triclinic AgGaBr2I2 in P1, point defect Ga_Br⁰ (site 1 of 2), 30 atoms/cell by RS-DDH+SOC → calculated maximum bandgap in the neighbourhood of the Fermi energy 3.584 eV, calculated energy gap between occupied and unoccupied states 3.584 eV
rhombohedral Mg2CdTeO6 in R3, point defect V_Cd⁰, 40 atoms/cell by CAM-B3LYP → calculated maximum bandgap in the neighbourhood of the Fermi energy 2.830 eV, calculated energy gap between occupied and unoccupied states 2.293 eV, net spin magnetisation per cell 2 Bohr magnetons, largest local magnetic moment (spin contribution) 0.531 Bohr magnetons
SnGe3Si10 in Cm, neutral Sn-on-Ge antisite (site 2 of 3), 28-atom cell by r²SCAN → calculated maximum bandgap in the neighbourhood of the Fermi energy 0.436 eV, calculated energy gap between occupied and unoccupied states 0.436 eV
Ca2LaAgF8 in I4/mmm, Sr substituting for Ca, 1 in 4 by RS-DDH → calculated maximum bandgap in the neighbourhood of the Fermi energy 7.874 eV, calculated energy gap between occupied and unoccupied states 7.874 eV
orthorhombic In5Al2Sb7 in Imm2 by HSE → calculated maximum bandgap in the neighbourhood of the Fermi energy 0.743 eV, calculated energy gap between occupied and unoccupied states 0.743 eV
rhombohedral KTlCl2 in R-3m, point defect V_Tl⁰, 28 atoms/cell by DFT-LDA → calculated maximum bandgap in the neighbourhood of the Fermi energy 3.558 eV, calculated energy gap between occupied and unoccupied states 0.000 eV
chalcopyrite copper aluminum sulfide by DD-PBE0 → calculated maximum bandgap in the neighbourhood of the Fermi energy 3.176 eV, calculated energy gap between occupied and unoccupied states 3.176 eV; vs measured: band gap 3.46 eV
KCu2BiCl6 in P-1 by HSE → calculated maximum bandgap in the neighbourhood of the Fermi energy 3.455 eV, calculated energy gap between occupied and unoccupied states 3.455 eV
delafossite copper gallium oxide, point defect Mo_Ga, x_Mo = 25% by GW (G0W0@r²SCAN) → calculated maximum bandgap in the neighbourhood of the Fermi energy 1.858 eV, calculated energy gap between occupied and unoccupied states 1.858 eV; vs measured: undoped CuGaO2 (R-3m): band gap 2.55 eV (powder, optical absorption)
15R-ZnS in R3m, Te substituting for S (site 1 of 5), 1 in 15 by HSE → calculated maximum bandgap in the neighbourhood of the Fermi energy 2.952 eV, calculated energy gap between occupied and unoccupied states 2.952 eV; vs measured: undoped ZnS (phase not stated): band gap 3.68 eV (bulk, approximate value)
SrPdTe in P63/mmc, I substituting for Te, 1 in 18 by HSE → calculated maximum bandgap in the neighbourhood of the Fermi energy 0.380 eV, calculated energy gap between occupied and unoccupied states 0.000 eV
rhombohedral SnB2TiO6 in R-3, vanadium incorporated on the titanium sublattice, 1/4 substitution by AM05 (remark: doubtful) → calculated maximum bandgap in the neighbourhood of the Fermi energy 0.892 eV
ramsdellite TiO2 in Pnma by GFN1-xTB (tight binding) → calculated maximum bandgap in the neighbourhood of the Fermi energy 1.969 eV, calculated energy gap between occupied and unoccupied states 1.969 eV; vs measured: TiO2 (phase not stated): band gap 3.0 eV (298 K)
SnClBr in Pnma, neutral Br-on-Cl antisite, 24-atom cell by DFT-LDA → calculated maximum bandgap in the neighbourhood of the Fermi energy 2.301 eV, calculated energy gap between occupied and unoccupied states 2.301 eV
monoclinic Y2HfO5 in C2/c, point defect Nb_Hf, 1/4 substitution by HSE → calculated maximum bandgap in the neighbourhood of the Fermi energy 3.368 eV, calculated energy gap between occupied and unoccupied states 2.114 eV, net spin magnetisation per cell 1 Bohr magnetons, largest local magnetic moment (spin contribution) 0.540 Bohr magnetons
Cd2OSe in I-42d, Bi substituting for Cd, 1 in 16 by TASK → calculated maximum bandgap in the neighbourhood of the Fermi energy 1.486 eV, calculated energy gap between occupied and unoccupied states 0.000 eV